First-principles data

Compound  Symmetry  Functional  Remark  Volume [Å³ per atom]  experiment
Ag2BeS4Sn  No. 82  PET-OMat-S (machine-learned potential)  -  21.6  -
Pd2Se6Te  No. 162  PBEsol  -  20.8  -
NbNi3  No. 194  HSEsol  -  11.6  NbNi3 (Pmmn): volume 12.32 Å³/atom (diffraction)
CdZn3Se3Te  Imm2  PBEsol  -  25.2  -
Mo3S9SeW2  No. 8  rVV10  -  18.8  -
C2Cr3MoNb  No. 8  r2SCAN+rVV10  -  10.7  -
Ag3Cu  No. 187  PET-OMAD-S (machine-learned potential)  -  15.4  -
Cu4SiSnTe6  No. 8  PBEsol  -  26.9  -
ScBN2  P3m1  vdW-DF3-opt2  -  10.1  -
GaGeY  No. 156  PBEsol  -  20.3  -
Cl6LiTiTl2  No. 148  PBEsol  -  23.3  -
AlMn2W  No. 225  SevenNet-0 (machine-learned potential)  -  12.9  -
NbSe4Sn2Te4Zr  No. 6  r2SCAN+D3(BJ)  -  28.9  -
Ga3MgNi4  No. 166  SevenNet-l3i5 (machine-learned potential)  -  12.7  -
Nb4W5  No. 139  PBEsol  -  16.4  -
WRu2Al  P4/mmm  PBEsol  -  13.8  -
Pb5SSe3Te  No. 107  PET-OMat-S (machine-learned potential)  -  30.9  -
MoW4  No. 87  r2SCAN+rVV10  -  15.7  -
AsPd2Te  No. 187  PET-MAD-S 1.6 (machine-learned potential)  doubtful: it relaxed to a cell whose proportions differ from the given one's by over 8%  19.8  -
Al3Sn3Zn6Zr4  No. 69  SevenNet-l3i5 (machine-learned potential)  -  18.2  -
CHf2NZr2  No. 65  PET-OMat-S (machine-learned potential)  -  16.3  -
Co2LaPSi  No. 107  MACE-MPA-0 (machine-learned potential)  -  15.7  -
Ga3Ir2Pd  No. 123  r2SCAN+D3(BJ)+SOC  -  13.9  -
CuInSe2SnTe2  No. 1  r²SCAN  -  30.0  -
AlAsIn2P2  No. 1  PBEsol  -  24.4  -
Au7In2Ga2  C2/m  HSE12  -  19.9  -
Ag7Cu2  No. 164  EAM (force field)  -  16.0  -
AlFe2Hf  No. 71  HSE06  doubtful: the cell isn't fully relaxed  13.7  -
FeHf3Sn2Zr3  No. 189  PBEsol  -  20.4  -
Co2Fe2Mo  No. 2  PBEsol  -  11.6  -
Be4CdTe5  I-4m2  HSE06  -  24.6  -
Ni3Pt  No. 166  PBEsol  -  11.7  -